LaFePtSi₂ (space group I4̄m2) by MACE-MPA-0 (machine-learned potential) => formation energy -0.85 eV/atom
ordered HgS₀.₅Te₀.₅ (space group R3m) by DFT (LDA) (remark: doubtful: it includes the strain energy of another functional's geometry) => formation energy -0.17 eV/atom
BaNbS₃ (space group P6₃/mmc) by LAK (remark: doubtful: it includes the strain energy of another functional's geometry) => formation energy -1.76 eV/atom
In2SeS (space group P-3m1), sheet, 1 layer by r2SCAN+D3(BJ) (remark: doubtful: it includes the strain energy of another functional's geometry) => formation energy -0.65 eV/atom
Sr₂RuSnO₆ (space group I4/m) by DFT-PBE (remark: not the ground state) => formation energy -1.96 eV/atom
GeS₂ (space group Ibam) by PET-OMAD-S (machine-learned potential) (remark: doubtful: it includes the strain energy of another functional's geometry) => formation energy -0.31 eV/atom; vs experiment: GeS2 (phase not stated): formation enthalpy -125.4 kJ/mol (298 K)
HfSnO₄ (space group Pmma) by vdW-DF-cx => formation energy -2.19 eV/atom
ordered Ta₀.₂₅Nb₀.₇₅C (space group Pm3̄m) by PET-OMAD-S (machine-learned potential) => formation energy -0.64 eV/atom
FeGa₃ (space group P4₂/mnm) by SCAN (remark: doubtful: it includes the strain energy of another functional's geometry) => formation energy -0.19 eV/atom; vs experiment: formation enthalpy -99.2 kJ/mol, or -0.257 eV/atom (powder, 298 K, direct synthesis calorimetry)
PbAs₂O₆ (space group P3̄1m) by DFT (LDA) => formation energy -1.44 eV/atom
RbLi2Au3 (space group P-3m1) by PET-MAD-S 1.6 (machine-learned potential) => formation energy -0.38 eV/atom
ordered HfGe₀.₅Si₁.₅ (space group C2) by MACE-MPA-0 (machine-learned potential) => formation energy -0.45 eV/atom
ScInO3 (space group R-3) by DFT-PBEsol => formation energy -2.63 eV/atom
CdHgSeTe (space group R3m) by DFT-PBEsol => formation energy -0.33 eV/atom
NaBiS₂ (space group Fdd2) by revPBE+D3(BJ) (remark: doubtful: it includes the strain energy of another functional's geometry) => formation energy -0.91 eV/atom
AlIn₂Se₂S, sheet by DFT-PBE => formation energy -0.60 eV/atom
ordered InTe₀.₅Se₀.₅ (space group R3m) by PBE+D4 => formation energy -0.36 eV/atom
ScTi₂N₃ (space group Immm) by BLYP (remark: doubtful: it includes the strain energy of another functional's geometry) => formation energy -2.00 eV/atom
HfSn₂SSe₅ (space group Cm), sheet, number of layers: 1 by PET-OMat-S+D3(BJ) (machine-learned potential) => formation energy -0.60 eV/atom
ordered ZnTe₀.₂₅Se₀.₇₅ (space group P4̄3m) by DFT-PBEsol => formation energy -0.58 eV/atom
Nb₅Te₄ (space group I4/m) by PET-MAD-S 1.6 (machine-learned potential) => formation energy -0.45 eV/atom
BiSbTe₃ (space group P2/m), sheet, number of layers: 1 by PBEsol+D3(BJ) (remark: doubtful: it includes the strain energy of another functional's geometry) => formation energy 0.00 eV/atom
ZnSiCS (space group R3m), sheet, number of layers: 1 by PBE+D4 (remark: doubtful: it includes the strain energy of another functional's geometry) => formation energy 0.30 eV/atom
Ca3AgAu2PSb2 (space group Pm) by AM05 (remark: doubtful: it includes the strain energy of another functional's geometry) => formation energy -0.75 eV/atom